Computed values

Sr2CP2Cl2 (No. 12), -1% biaxial strain in the (001) plane / PBE / lattice constant a: 8.672 Å / lattice constant b: 5.169 Å / lattice constant c: 8.873 Å / density: 2.771 g/cm³ / mean distance to the nearest neighbour: 2.384 Å / shortest distance from P to its first shell of neighbours: 1.644 Å
NbW3Si8 (No. 65), +2% uniaxial strain along [010] / PBEsol / lattice constant a: 4.532 Å / lattice constant b: 8.061 Å / lattice constant c: 9.053 Å / density: 8.728 g/cm³ / mean distance to the nearest neighbour: 2.621 Å / shortest distance from Si to its first shell of neighbours: 2.607 Å
demicheleite-(Cl) (BiSCl) / PBE+D3(BJ) / lattice constant a: 7.777 Å / lattice constant b: 3.987 Å / lattice constant c: 9.777 Å / density: 6.058 g/cm³ / mean distance to the nearest neighbour: 2.730 Å [lab value: a = 7.7, b = 4, c = 9.87 Å (diffraction, on the paper's own axes), density = 6.04 g/cm³ (298 K, X-ray)]
beta-Si3N4, started as P63/m / PBE / lattice constant a: 7.665 Å / lattice constant c: 2.927 Å / density: 3.128 g/cm³ / mean distance to the nearest neighbour: 1.745 Å / shortest distance from Si to another atom: 1.743 Å [lab value: a = 7.608, c = 2.91 Å (β), density = 3.19 g/cm³ (β, x-ray diffraction)]
Ti2Ta3N5 (R-3m), at 20 GPa / r2SCAN / lattice constant a: 2.988 Å / lattice constant c: 37.39 Å / density: 12.21 g/cm³ / mean distance to the nearest neighbour: 2.111 Å / mean distance from the Ti site to its 6 nearest neighbours: 2.085 Å
Ba3Fe2O5Te (No. 123) / PBEsol / lattice constant a: 3.981 Å / lattice constant c: 12.16 Å / density: 6.304 g/cm³ / mean distance to the nearest neighbour: 2.313 Å
TiSiC2 (No. 156) / PBEsol / lattice constant a: 3.246 Å / lattice constant c: 5.053 Å / density: 3.600 g/cm³ / mean distance to the nearest neighbour: 1.915 Å / shortest distance from C to its first shell of neighbours: 1.883 Å / longest distance from C to its first shell of neighbours: 2.112 Å
Na2CuNbO4 (No. 187), at 1.5 GPa / PBE / lattice constant a: 3.481 Å / lattice constant c: 10.27 Å / density: 4.107 g/cm³ / mean distance to the nearest neighbour: 2.026 Å / shortest distance from O to its first shell of neighbours: 1.884 Å / longest distance from O to its first shell of neighbours: 2.010 Å